We ran r2SCAN meta-GGA on CoAuAgSn2 (No. 156) (FM) (remark: doubtful: it includes the strain energy of another functional's geometry) and found that its enthalpy of formation is 0.2 eV atom⁻¹.

We ran DFT (PBEsol) on ScP (No. 187) and found that its density of electronic states g(E) within roughly 0.2 eV on either side of the Fermi level is 0.166 states/eV per atom, its average Fermi velocity is 4.225 10⁵ m/s and its energy relative to the NiAs-type phase is 203.4 meV per atom.

We ran EAM (force field) on CoAgNi6 (No. 10) and found that its shear modulus (VRH average) is 58.64 GPa, its E_VRH is 154.8 GPa, its VRH Poisson's ratio is 0.320, its vL (polycrystal) is 4.939 km/s, its transverse acoustic velocity vT in polycrystalline form is 2.541 km/s and its Debye temperature from elastic constants is 371.5 K.

When H8N2ClF (No. 216) is calculated with MS2, the average volume per atom is 8 Å³ per atom.

We ran HSE06 hybrid DFT on TiCu6Al5 (No. 65) and found that its enthalpy of formation is -0.2 eV atom⁻¹.

We ran DFT (PBEsol) on CuAgGaBO4 (No. 82) and found that its average volume per atom is 10 Å³ per atom.

When Hf2NbSe3Te3 (P3m1) is calculated with HSE06 hybrid DFT, the density of electronic states g(E) within roughly 0.2 eV on either side of the Fermi level is 0.323 states/eV per atom.

We ran mBJ on Ca5TaSb3O15 (P3m1) and found that its mh* (harmonic average over directions) is 2.022 m0.

We ran r2SCAN meta-GGA on Ca2CrO4 (No. 139) (antiferromagnetic order between adjacent (001) planes) and found that its theoretical electronic band gap is 0.0 eV.

When hexagonal LiO (P63/mmc) (+0.75% uniaxial strain along [1-100]) is calculated with r2SCAN meta-GGA, the average volume per atom is 8 Å³ per atom. Measurements on unstrained LiO (P63/mmc) find a volume of 8.47 Å³/atom (diffraction).

When AuInS2 (P42/m) is calculated with HSE06 hybrid DFT, the theoretical Eg (direct) is 4.186 eV and the mh* (harmonic average over directions) is 1.482 m0.

When UZn2P2O10 (No. 12) is calculated with r2SCAN meta-GGA, the average volume per atom is 13 Å³ per atom.

When hexagonal NbB2 ((10-10) biaxial strain, ε∥ = +3.6%, ε⊥ = 0) is calculated with WC, the density of electronic states g(E) within roughly 0.2 eV on either side of the Fermi level is 0.398 states/eV per atom and the average Fermi velocity is 7.335 10⁵ m/s.

When HfReSe3Te (P3m1) is calculated with rVV10, the enthalpy of formation is -0.5 eV atom⁻¹.

When HfZrTi2Nb4Ge4 (No. 38) (uniaxial [100] strain of +2%, laterally clamped) is calculated with DFT (PBEsol), the theoretical electronic band gap is 0.0 eV.

When Na2YScTe4 (No. 10) is calculated with MACE-MPA-0 (machine-learned potential), the average volume per atom is 31 Å³ per atom.